When Pca2₁ Hf0.5Zr0.5O2 with 6.25% Sn on the cation sites ((111) film, εxx = εyy = 0%, single SQS cell (Hf15Zr15Sn2O64)) is calculated with r²SCAN (remark: not checked against measurements), the lattice constant a is 5.277 Å, the lattice constant b is 5.045 Å and the lattice constant c is 5.078 Å.
We ran LDA on rutile TiO2 with 2 Ti replaced by Dy and 1 oxygen vacancy in a supercell of 8 formula units (most stable configuration found, fully relaxed cell, orthorhombic Imm2, parent rutile axes with a ≤ b) (remark: not checked against measurements) and found that its lattice constant a is 4.703 Å, its lattice constant b is 4.703 Å, its lattice constant c is 3.107 Å, its volume per formula unit is 34.18 Å³ and its largest deviation of a cell angle from 90° is 5.9 degrees.
When Zn/Hf co-substituted wurtzite Al0.75Sc0.25N with cation-site fractions of 2.08% Zn and 2.08% Hf (0 GPa, Al34Sc12HfZnN48 quasirandom supercell, single configuration) is calculated with HSE (remark: not checked against measurements), the lattice constant a is 3.234 Å and the lattice constant c is 5.013 Å.
When polar orthorhombic (Pca21) HfO2 with La on 6.25% of the cation sites and compensating vacancies on 1.56% of the O sites ((111) film at -1% biaxial strain, one quasi-random Hf30La2O63 cell) is calculated with LDA (remark: not checked against measurements), the lattice constant a is 5.186 Å, the lattice constant b is 4.985 Å and the lattice constant c is 5.035 Å.
When rutile TiO2 with 1 Ti replaced by Zr in a supercell of 8 formula units ((110)-oriented film, in-plane lattice fixed to that of SnO2, space group Cm (No. 8), axes as in undistorted rutile, chosen so that a ≤ b) is calculated with LDA (remark: not checked against measurements; functionals give different space groups; for one orientation of the dopants), the lattice constant a is 4.575 Å, the lattice constant b is 4.575 Å, the lattice constant c is 3.192 Å, the volume per formula unit is 33.31 Å³ and the largest deviation of a cell angle from 90° is 4.3 degrees.
We ran r²SCAN on CuCaP in P6_3/mmc, No. 194 and found that its lattice constant a is 4.010 Å and its lattice constant c is 7.894 Å. As measured, CuCaP (P63/mmc) has a = 4.056, c = 7.805 Å (powder XRD).
When Hf2Ni3Si4 in Cmce (axes a < c < b) is calculated with r²SCAN, the lattice constant a is 5.150 Å, the lattice constant b is 13.587 Å and the lattice constant c is 6.822 Å.
We ran GGA-PBEsol on zinc blende AlN co-doped with 33.3% Mg and 16.7% V on the cation sites (0 GPa, Al24Mg16V8N48 quasirandom supercell, single configuration) (remark: not checked against measurements) and found that its lattice constant a is 4.494 Å.
When RhSc3C4 in Immm, No. 71 (lattice parameters a < b < c) is calculated with r²SCAN (remark: the lattice has imaginary phonons at 295 K in one or more functionals), the lattice constant a is 3.397 Å, the lattice constant b is 4.469 Å and the lattice constant c is 12.211 Å. Experiment gives it a = 3.368, b = 4.476, c = 12.26 Å (diffraction, on the paper's own axes).
We ran r2SCAN+rVV10 on layered hexagonal (held flat) Ga0.75Sc0.25N with Gd on 2.08% of the cation sites (stress-free, one quasi-random Ga35Sc12GdN48 cell) (remark: not checked against measurements) and found that its lattice constant a is 3.431 Å and its lattice constant c is 4.578 Å.
When perovskite BaTiO3 with 1 N for O and 1 F for O in 8 formula units (lowest arrangement found, stress-free, space group Cm, pseudocubic axes a ≤ b ≤ c) is calculated with r2SCAN+rVV10 (remark: not checked against measurements), the lattice constant a is 3.976 Å, the lattice constant b is 3.976 Å, the lattice constant c is 4.088 Å, the volume per formula unit is 64.62 Å³, the mean bond angle at the anions that join octahedra is 173.0 degrees and the largest deviation of a cell angle from 90° is 0.1 degrees.
When planar-constrained hexagonal h-GaN with 25% of the cations replaced by Y (0 GPa, Ga36Y12N48 quasirandom supercell, single configuration) is calculated with GGA-PBEsol (remark: not checked against measurements), the lattice constant a is 3.484 Å and the lattice constant c is 4.743 Å.
We ran RPBE on bcc Li and found that its lattice constant a is 3.4803 Å. Experiment gives Li (Im-3m) a = 3.5 Å (bcc, 298 K).
When rocksalt-structured Al0.75Sc0.25N with substitutional Y at a cation fraction of 12.5% (0 GPa, Al30Sc12Y6N48 quasirandom supercell, single configuration) is calculated with r2SCAN+rVV10 (remark: not checked against measurements), the lattice constant a is 4.309 Å.
We ran HSE on Al-doped, O-deficient Pca2_1 Hf0.5Zr0.5O2 with Al on 6.25% of cation sites and O vacancies on 1.56% (charge-compensating) plus 1.56% (uncompensated) of the O sites (0 GPa, Hf15Zr15Al2O62 quasirandom supercell, single configuration) (remark: not checked against measurements) and found that its lattice constant a is 5.240 Å, its lattice constant b is 5.018 Å and its lattice constant c is 5.048 Å.
When wurtzite AlN with Sc on 50% of the cation sites ((0001) film at +1% biaxial strain, one quasi-random Al24Sc24N48 cell) is calculated with r²SCAN (remark: not checked against measurements), the lattice constant a is 3.410 Å and the lattice constant c is 4.774 Å.
We ran r²SCAN on layered hexagonal phase of AlN containing boron at 8.33% and lutetium at 8.33% of the cation sites, constrained to stay flat (0 GPa, Al40B4Lu4N48 quasirandom supercell, single configuration) (remark: not checked against measurements) and found that its lattice constant a is 3.291 Å and its lattice constant c is 4.290 Å.
When rock salt Al0.75Sc0.25N with In on 2.08% of the cation sites (stress-free, one quasi-random Al35Sc12InN48 cell) is calculated with r²SCAN (remark: not checked against measurements), the lattice constant a is 4.191 Å.
When Ba-site-substituted BaTiO3 in the perovskite structure (4 Ca per 8 f.u.) (single SQS, fully relaxed, space group Pmm2, pseudocubic a ≤ b ≤ c) is calculated with LDA (remark: not checked against measurements), the lattice constant a is 3.834 Å, the lattice constant b is 3.847 Å, the lattice constant c is 3.967 Å and the volume per formula unit is 58.52 Å³.
We ran GGA-PBEsol on rutile TiO2 with 2 Al for Ti and 1 O vacancy in 8 formula units (lowest arrangement found, (110) film at 0% biaxial strain, space group Cm, the ideal rutile cell's axes a ≤ b) (remark: not checked against measurements) and found that its lattice constant a is 4.549 Å, its lattice constant b is 4.549 Å, its lattice constant c is 2.948 Å, its volume per formula unit is 30.48 Å³ and its largest deviation of a cell angle from 90° is 1.9 degrees.
When rocksalt-structured GaN with substitutional Dy at a cation fraction of 16.7% (0 GPa, Ga40Dy8N48 quasirandom supercell, single configuration) is calculated with GGA-PBEsol (remark: not checked against measurements), the lattice constant a is 4.432 Å.
When a perovskite (SrHfO3)_8 cell with La occupying 2 of the Sr positions and 1 more left vacant (Pm-symmetry configuration, lowest in energy of those found, stress σ = 0, pseudocubic directions with c ≥ b ≥ a) is calculated with LDA (remark: not checked against measurements), the lattice constant a is 4.019 Å, the lattice constant b is 4.020 Å, the lattice constant c is 4.049 Å, the volume per formula unit is 65.42 Å³, the mean bond angle at the anions that join octahedra is 155.4 degrees and the largest deviation of a cell angle from 90° is 0.5 degrees.
We ran r²SCAN on Na/B co-substituted wurtzite ZnO with cation-site fractions of 4.17% Na and 4.17% B (0 GPa, Zn44Na2B2O48 quasirandom supercell, single configuration) (remark: not checked against measurements) and found that its lattice constant a is 3.213 Å and its lattice constant c is 5.184 Å.
When Hf0.5Zr0.5O2 (polar orthorhombic, Pca2_1) co-doped with La on 12.5% and Ti on 6.25% of cation sites, with charge-compensating vacancies on 3.12% of the O sublattice (0 GPa, Hf13Zr13La4Ti2O62 quasirandom supercell, single configuration) is calculated with LDA (remark: not checked against measurements), the lattice constant a is 5.196 Å, the lattice constant b is 5.086 Å and the lattice constant c is 5.093 Å.